First-principles data

Within DFT-PBE, Ga6PAs4Sb (space group R3) is found to have a volume of 24.1 Å³/atom. Within DFT-PBEsol, BaSrFeBiO6 (space group F-43m) (remark: not the ground state) is found to have a formation energy of -1.90 eV/atom. SiGe (space group R-3m) ((10-10) biaxial strain, ε = +1%) was studied in DFT-PBE, where its lowest optical phonon at the zone centre (negative if imaginary) equals 86.20 cm⁻¹. Within DFT-PBEsol, Al6Se7 (space group P2_1/m) is found to have a lattice constant a of 8.732 Å, a lattice constant b of 3.773 Å, a lattice constant c of 16.54 Å, a density of 4.427 g/cm³, a mean distance to the nearest neighbour of 2.531 Å and a β of the conventional cell of 100.4 °. Within DFT-PBE, Sr2TiSnO6 (space group Fm-3m) (on the lattice of Ba2TiSnO6) (remark: without LO-TO splitting) is found to have a highest zone-center phonon of 723 cm-1. Within DFT-r2SCAN, HgV2P4O14 (space group P-1) ((010) biaxial strain, ε = -2%) is found to have a theoretical band gap of 0.20 eV. GaBNP (space group P3m1) was studied in DFT-PBE (remark: without LO-TO splitting), where its highest zone-center phonon equals 857 cm-1. Within rSCAN, FeCrSi2 (space group P2_1) (+1.5% strain applied along the [100] axis) is found to have a magnetic moment of 0.45 μB/atom. Within DFT-PBE, ZnNiO2 (space group R-3m) is found to have a magnetic moment of 0.50 μB/atom. As measured, ZnS (F-43m) has a formation enthalpy of -206 kJ/mol (298 K, thermochemical tables). Within WC, 4H-zinc monosulfide (space group P6_3mc) (input structure: variant 2 in space group P63mc) (remark: doubtful: the k-mesh, or the interpolation on it, may be too coarse) is found to have a formation energy of -0.83 eV/atom. Within DFT-HSE06, MgHgAsBr (space group R3m) is found to have a theoretical band gap of 0.64 eV. Within DFT-PBEsol, LaScFe4 (space group F-43m) (+2% uniaxial strain along [001]) is found to have a magnetic moment of 1.14 μB/atom.